Simulation summary

Compound & Space group & Case & Functional & Remark & ω_max(Γ) [cm^-1] & observed \\
\hline
NbVAu2 & #123 & under biaxial strain of +0.75% in the (110) plane & PET-OMat-S (machine-learned potential) & without LO-TO splitting & 183 & - \\
ordered In0.5Ga0.5P & #65 & P = 6 GPa & r²SCAN+D3(BJ) & without LO-TO splitting & 422 & In0.5Ga0.5P (alloy, F-43m) at ambient pressure: highest zone-centre phonon 372 cm⁻¹ (infrared transmission) \\
La3Si2N3O4 & #119 & - & MACE-MPA-0 (machine-learned potential) & without LO-TO splitting & 902 & - \\
Hf4In2CO & #164 & - & DFT-PBEsol & without LO-TO splitting & 619 & - \\
Cd3Hg2Zn3S8 & #156 & under biaxial strain of -2% in the (0001) plane & DFT-r2SCAN & without LO-TO splitting & 345 & - \\
La2ZnO4 & #139 & - & BEEF-vdW & without LO-TO splitting & 463 & - \\
In2Al4P3As3 & #156 & biaxially strained by +2% in the (0001) plane, cell otherwise fixed & DFT-r2SCAN & without LO-TO splitting & 446 & - \\
NbMoB2 & Pmc21 & - & PET-OMat-S (machine-learned potential) & without LO-TO splitting & 651 & - \\
Y2RhGe & Amm2 & - & PET-OMAD-S (machine-learned potential) & without LO-TO splitting & 211 & - \\
YIn4N5 & I-4m2 & - & DFT-PBEsol & without LO-TO splitting & 586 & - \\
In3GaAs3Sb & #6 & ε_[001] = -0.75%, uniaxial & PET-OMat-S (machine-learned potential) & without LO-TO splitting & 211 & - \\
Mg3BN3 & #123 & biaxially strained by +3% in the (001) plane, cell otherwise fixed & PET-OMat-S (machine-learned potential) & without LO-TO splitting & 1693 & - \\